DFT results

CdBe4Se5 (I-4m2), (100) surface, 7.4 Å film by DFT-HSE06 => ionisation energy 5.7 eV
GeSb2Se2Te2, sheet by revTPSS (remark: doubtful) => ionisation energy 4.7 eV
β-Sn3N4 (No. 176), (0001) face, d_slab = 8.6 Å by HSEsol => ionisation energy 6.5 eV [experimental value: Sn3N4 (Fd-3m): ionisation energy 5.9 eV (film)]
rhombohedral SnSb2Te4 (No. 166), 2D slab, layer count 2 by r²SCAN+rVV10 => ionisation energy 4.9 eV
tetragonal GaIn2P3 (No. 119), (100) face, d_slab = 6.1 Å by DFT-PBEsol => ionisation energy 5.2 eV
2H-WTe2 (P63/mmc), sheet, 2 layers by optB88-vdW => ionisation energy 4.9 eV
BiSb3Te6, sheet by DFT-PBE => ionisation energy 5.1 eV
rhombohedral ordered Sn0.25Si0.75 (No. 160), (11-20) face, 4.0 Å slab, dangling bonds saturated with H by DFT-PBE => ionisation energy 5.1 eV